{"compound": "orthorhombic NaV3O6", "space_group": "Cmcm, #63", "method": "r²SCAN+U", "remark": "the magnetic order is undecided", "largest site-resolved magnetic moment [μB]": 1.40, "magnetisation μ_0M [T]": 0.37, "E(lowest non-FM order) − E(FM) [meV per magnetic atom]": 0.0}
{"compound": "monoclinic Cs2Na(BF4)F2", "space_group": "Pc, #7", "method": "r2SCAN meta-GGA", "bulk elastic modulus [GPa]": 25}
{"compound": "orthorhombic CsBeAsO4", "space_group": "Pna21, #33", "method": "r²SCAN0", "volume per atom [A^3/atom]": 15, "experimental value": "volume 15.20 Å³/atom (293 K, diffraction)"}
{"compound": "orthorhombic RbLi2F3", "space_group": "Cmc21, #36", "method": "DD-r²SCANH with spin-orbit coupling", "theoretical electronic band gap [eV]": 13.1}
{"compound": "WMn2B2", "space_group": "P4/m", "method": "r2SCAN meta-GGA", "largest site-resolved magnetic moment [μB]": 2.64, "magnetisation μ_0M [T]": 0.98, "absolute DOS spin polarization at E_F [%]": 3, "E(lowest non-FM order) − E(FM) [meV per magnetic atom]": 9}
{"compound": "tetragonal CsCaBi", "space_group": "P4/nmm, #129", "method": "HSE06 with spin-orbit coupling", "direct–fundamental bandgap difference ΔE_g in HSE06 with SOC [eV]": 0.12}
{"compound": "trigonal Mg2Rh3Bi", "space_group": "P-3m1, #164", "method": "r2SCAN meta-GGA", "magnetization M [μB/atom]": 0.0}
{"compound": "KInZrS4", "space_group": "P21/m", "method": "GGA-PBE", "magnetization M [μB/atom]": 0.0}
{"compound": "trigonal VBr3", "space_group": "P-31m, #162", "method": "r²SCAN+rVV10", "volume per atom [A^3/atom]": 27}
{"compound": "monoclinic SiO2", "space_group": "C2, #5", "method": "GGA-PBE", "theoretical electronic band gap [eV]": 5.6, "experimental value": "SiO2 (phase not stated): band gap 9.0 eV (300 K)"}
{"compound": "orthorhombic Ti2TaN3", "space_group": "Immm, #71", "method": "r2SCAN meta-GGA", "magnetization M [μB/atom]": 0.0}
{"compound": "SrAu2Ga2", "space_group": "Pmmn", "method": "r2SCAN meta-GGA", "magnetization M [μB/atom]": 0.0}
{"compound": "Rb2SnAs2", "space_group": "Ibam", "method": "r²SCAN+rVV10", "D_calc [g/cm3]": 4.07, "signed distance to the hull of all other phases (positive above) [meV per atom]": -21, "cohesive energy [eV per atom]": 2.80}
{"compound": "tetragonal ScGa", "space_group": "P4/mmm, #123", "method": "r2SCAN meta-GGA", "D_calc [g/cm3]": 5.12, "signed distance to the hull of all other phases (positive above) [meV per atom]": 48, "cohesive energy [eV per atom]": 4.07, "total density of states (TDOS) at E_F [per eV per atom]": 0.53}
{"compound": "orthorhombic MgSiAs2", "space_group": "C222, #21", "method": "r2SCAN meta-GGA", "formation energy [eV per atom]": -0.4}
{"compound": "tetragonal HgAl2Te4", "space_group": "I-4, #82", "method": "r2SCAN meta-GGA", "theoretical electronic band gap [eV]": 1.6}
{"compound": "KPdBr3", "space_group": "Pnma", "method": "r²SCAN+rVV10", "D_calc [g/cm3]": 4.73, "signed distance to the hull of all other phases (positive above) [meV per atom]": 11, "cohesive energy [eV per atom]": 3.00, "total density of states (TDOS) at E_F [per eV per atom]": 0.26}
{"compound": "orthorhombic Ag7Fe2O2Cl9", "space_group": "Immm, #71", "method": "r²SCAN+U+rVV10", "largest site-resolved magnetic moment [μB]": 3.92, "magnetisation μ_0M [T]": 0.00, "absolute DOS spin polarization at E_F [%]": 0.0, "E(lowest non-FM order) − E(FM) [meV per magnetic atom]": -68}
{"compound": "tetragonal VF4", "space_group": "I41md, #109", "method": "r²SCAN+U+rVV10", "formation energy [eV per atom]": -3.0, "experimental value": "VF4 (P21/c): formation enthalpy -1343 kJ/mol, or -2.784 eV/atom (298 K)"}
{"compound": "orthorhombic SrRu2O6", "space_group": "Pmn21, #31", "method": "r2SCAN meta-GGA", "volume per atom [A^3/atom]": 12}
{"compound": "orthorhombic Tl4AgInTe4", "space_group": "I222, #23", "method": "r²SCAN+rVV10", "volume per atom [A^3/atom]": 35}
{"compound": "(0001)-oriented rhombohedral Rb2AcSe2 surface", "space_group": "R-3m, #166", "method": "r²SCAN+rVV10", "surface energy [J m⁻²]": 0.2}
{"compound": "orthorhombic Ba3TiTc2O9", "space_group": "Amm2, #38", "method": "r2SCAN meta-GGA", "formation energy [eV per atom]": -2.7}
{"compound": "tetragonal Li4Mn2As3", "space_group": "I4/mmm, #139", "method": "GGA-PBE", "volume per atom [A^3/atom]": 18}